Task: estimate the DFT-HSE06 result for the (11-20) InNZr2 surface [R-3m, no. 166] (8.1 Å film).
Answer: calculated energy gap 0.00 eV

Q: What does TPSS give for B3Ba2LiN6Sr2 [Fmmm, no. 69] (remark: doubtful: it includes the strain energy of another functional's geometry)?
A: The mixing enthalpy with respect to Im-3m LiSr4B3N6 and Im-3m LiBa4B3N6 is -1.546 meV per atom.

Q: What does DFT-PBEsol give for L12 Mn3Sb [Pm-3m]?
A: The volume is 13.3 Å^3/atom.

Task: estimate the DFT-r2SCAN result for a neutral Ru-on-Mo antisite in MoRu4Al3 [I4/mmm] (32-atom cell).
Answer: mean radial displacement of the defect's first coordination shell (positive outward) 0.004 angstrom and greatest distance moved by any host atom 0.012 angstrom

Q: What does DFT-PBEsol give for Ba_Y (site 1 of 2) in As5PY6 [C2/m, no. 12] (1 in 18)?
A: The electronic DOS in a window of about ±0.4 eV centered on the Fermi energy is 0.199 states/eV per atom.

Q: What does DFT-PBEsol give for Ga2O2ScY5 [Amm2, no. 38]?
A: The ΔHf is -1.53 eV/atom.

Q: What does HSE06+D3(BJ) give for Li_i⁰ in Se10Sn3Ta2 [P-3m1, no. 164] (45-atom cell, from the pure elements) (remark: doubtful: it includes the strain energy of another functional's geometry)?
A: The E_f is -1.64 eV.

Task: estimate the DFT (LDA) result for CaMg5Zn2 [Immm, no. 71].
Answer: volume 20.7 Å^3/atom

Task: estimate the DFT-r2SCAN result for the (10-11) Bi2Cl9Cs3 surface [P321, no. 150] (10.8 Å film) (remark: doubtful: it includes the strain energy of another functional's geometry).
Answer: specific surface energy 0.12 J/m2

Q: What does DFT-r2SCAN give for the (100) Ge2NiY surface [Cmcm, no. 63] (10.1 Å film)?
A: The electronic DOS in a window of about ±0.2 eV centered on the Fermi energy is 0.527 states/eV per atom.

Task: estimate the MACE-MPA-0 (machine-learned potential) result for NpRh3 [R-3m].
Answer: volume 16.3 Å^3/atom
When NpRh3 (Pm-3m) is measured, the volume is 16.41 Å³/atom (diffraction).

Q: What does WC give for a slab model of the (10-11) surface of As2LaZn2 (about 10 Å thick (on the ordered crystal's own axes), with Li for the outermost Zn)?
A: The work function φ is 2.67 eV.

Task: estimate the DFT-r2SCAN result for I substituting for Te in Te [Pm-3m] (1 in 64).
Answer: cell length a 3.196 angstrom, average nearest-neighbor distance at the 6-coordinate dopant site 3.363 angstrom and ΔV_atom/V_atom 0.558 %

Task: estimate the DFT-PBEsol result for a neutral Ga vacancy (site 5 of 5) in Ga5Al2P5As2 [Cm] (28-atom cell, from the pure elements).
Answer: E_f 4.35 eV

Q: What does HSE03 give for the (311) surface of PtAg3 [Pm-3m] (3.6 Å film) (remark: doubtful)?
A: The work function φ is 4.32 eV.

Q: What does DFT-r2SCAN give for BaClNSr [R3m, no. 160]?
A: The volume is 25.3 Å^3/atom.

Task: estimate the DFT-HSE06 result for a freestanding sheet of CrPS3Te.
Answer: ionization potential (IP) 6.62 eV

Task: estimate the N12 result for the (10-10) surface of Ni3Au2CuSn6 [P-31m] (12.2 Å film).
Answer: electronic DOS in a window of about ±0.2 eV centered on the Fermi energy 0.518 states/eV per atom

Task: estimate the DFT-HSE06 result for Hf4N4Sc [I4/m, no. 87].
Answer: electronic DOS in a window of about ±0.4 eV centered on the Fermi energy 0.283 states/eV per atom

Task: estimate the DFT-PBEsol result for the (100) surface of SrVCoP2 [I-4m2] (5.7 Å film).
Answer: electronic DOS in a window of about ±0.2 eV centered on the Fermi energy 0.640 states/eV per atom, spin polarization P close to the Fermi level 33.57 % and largest local magnetic moment (spin contribution) 1.494 Bohr magnetons

Task: estimate the HSE12s result for the (100) PbFCl-type FHoS surface (3.7 Å film).
Answer: largest local magnetic moment (spin contribution) 3.960 Bohr magnetons

Q: What does HSE06@PBE give for a freestanding sheet of ordered In0.75Ga0.25Se0.5S0.5 [Pm, no. 6] (2 layers)?
A: The calculated energy gap is 1.92 eV.

Task: estimate the DFT-r2SCAN result for C5MoTa5 [P1, no. 1].
Answer: volume 11.9 Å^3/atom

Task: estimate the DFT-r2SCAN result for ordered Ga1.5Al1.5BP4 [R3m, no. 160].
Answer: ΔHf -0.41 eV/atom

Q: What does DFT-HSE06 give for Ba3Mg2Zn [P4/mmm, no. 123]?
A: The calculated energy gap is 0.00 eV.

Q: What does SOGGA11 give for Pt_Ni in CoNiRu [I4mm, no. 107] (1 in 9)?
A: The electronic DOS in a window of about ±0.4 eV centered on the Fermi energy is 1.526 states/eV per atom, the spin polarization P close to the Fermi level is -3.44 %, the net spin magnetisation per cell is 6.627 Bohr magnetons and the largest local magnetic moment (spin contribution) is 0.599 Bohr magnetons.

Q: What does AM05 give for MgO3V [Cmcm, no. 63]?
A: The largest local magnetic moment (spin contribution) is 0.978 Bohr magnetons.

Q: What does mBEEF give for the (100) S3Sr surface [P-42_1m, no. 113] (13.3 Å film)?
A: The calculated energy gap is 1.93 eV.

Q: What does DFT-r2SCAN give for ClMnO3Sr2 [P4/nmm, no. 129]?
A: The cell length a is 3.873 angstrom, the unit-cell edge length c is 14.65 angstrom, the density is 4.740 g/cm^3, the mean nearest-neighbor separation is 2.260 angstrom and the shortest interatomic distance d_min is 1.957 angstrom.
Measurements on it find a = 3.842, c = 14.737 Å (diffraction).

Task: estimate the DFT-HSE06 result for ordered Ge2ZnO2Br1.5Cl0.5 [P1, no. 1].
Answer: calculated energy gap 3.28 eV

Q: What does MACE-MPA-0 (machine-learned potential) give for the (11-20) CaNbO3 surface [R3c, no. 161] (8.3 Å film)?
A: The specific surface energy is 0.99 J/m2.

Task: estimate the SG4 result for In_Zn⁰ in Au4Ca3In2Zn2 [P-3m1, no. 164] (33-atom cell, from the pure elements) (remark: doubtful: it includes the strain energy of another functional's geometry).
Answer: E_f -0.30 eV